DFT results

Within PET-OMat-S+D3(BJ) (machine-learned potential), triclinic C16H11ClO in P1, triclinic (+1.5% uniaxial strain along [010]) is found to have a volume of 10 Å³ per atom. When unstrained C16H11ClO (P1) is measured, the volume is 10.22 Å³/atom (100 K, diffraction).
Within r2SCAN+rVV10, monoclinic IrPbTe4 in P2/m, monoclinic is found to have a volume of 28 Å³ per atom.
hexagonal Mg3PdGa3Sn2 in P-62m, hexagonal was studied in r2SCAN, where its volume equals 20 Å³ per atom.
Within vdW-DF2, tetragonal Ga2SnTe in I-42d, tetragonal (+1.5% uniaxial strain along [100]) is found to have a volume of 35 Å³ per atom.
Within SCAN, InGa2AlAs4 in I-4 is found to have a volume of 24 Å³ per atom.
Within MS1, trigonal ZrTaC2 in P-3m1, trigonal is found to have a volume of 12 Å³ per atom.
Within HSE06, Ba3Sr3Ir3Al2Ga in Cm (+1.6% uniaxial strain along [010]) is found to have a volume of 35 Å³ per atom.
Pb2HgSeTe2 in I4/mmm was studied in PBEsol, where its volume equals 30 Å³ per atom.